First-principles data

At the DFT (PBEsol) level, Ag$_{4}$PdCuSn$_{2}$ in Pm, no. 6 (+1.5% biaxial (001) strain at constant perpendicular cell length) shows a nearest-neighbor distance averaged over all atoms of 2.833 angstrom, a shortest bond length from Sn to its first coordination sphere of 2.840 angstrom and a distance from tin to the furthest atom in its first coordination sphere of 3.050 angstrom.
According to DFT (PBE), SnCuPF in P4/mmm, no. 123 has a ΔH$_{f}$ of -0.67 eV atom⁻¹.
At the AM05 level, MoAg in Cmmm (+3% uniaxial strain along [100]) shows a calculated band gap of 0.00 eV.
According to DFT (PBEsol), CsBSe$_{3}$ in P2$_{1}$/c, no. 14 (uniaxial strain ∥ [010]: -1%) (remark: doubtful) has a hole conductivity effective mass (directional harmonic mean) of 1.027 m_e.
At the PBE+D3 level, Ga$_{8}$Se$_{5}$S$_{3}$ in P3m1, no. 156 shows a hole conductivity effective mass (directional harmonic mean) of 0.344 m_e.
Experimentally, BaAg5 (P6/mmm) has a volume of 21.94 Å³/atom (diffraction). At the DFT (PBE) level, BaAg$_{5}$ in P6/mmm, no. 191 shows an atomic volume of 23.4 Å³ per atom.
When Co (P63/mmc) at ambient pressure is measured, the saturation moment per atom is 1.72 μB (single crystal, Magnetization curves down to 2.4 K). According to DFT (LDA), hcp Co in P63/mmc (at 6 GPa) has a net magnetic moment μ of 1.48 μB/atom.
Measurements on unstrained Ba2YNbO6 (Fm-3m) find a band gap of 3.8 eV (powder, diffuse reflectance). According to HSE06@PBE, Ba$_{2}$YNbO$_{6}$ in Fm$\bar{3}$m, no. 225 (biaxial ε$_{∥}$ = +1.5%, (001) plane) has a calculated lowest direct band-gap energy E$_{dir}$ of 4.773 eV.
At the DFT (PBEsol) level, MoSiC$_{2}$ in P3m1, no. 156 (at 4 GPa) shows an a-axis length of 3.077 angstrom, a cell parameter along the c axis of 10.94 angstrom, a theoretical density of 5.481 g/cc, a nearest-neighbor distance averaged over all atoms of 1.915 angstrom, a shortest bond length from C to its first coordination sphere of 1.870 angstrom and a distance from carbon to the furthest atom in its first coordination sphere of 2.088 angstrom.
At the PBE+U level, Fe$_{3}$V$_{2}$O$_{8}$ in Cmce, no. 64 shows a maximum atom-resolved spin moment of 3.730 μ_B.
According to PW91, TaNbAsP in Imm2, no. 44 (biaxial ε$_{∥}$ = -0.8%, (100) plane) has a calculated band gap of 0.00 eV.
At the PET-OMat-S (machine-learned potential) level, BeCdSeTe in R3m, no. 160 shows a ΔH$_{f}$ of -0.16 eV atom⁻¹.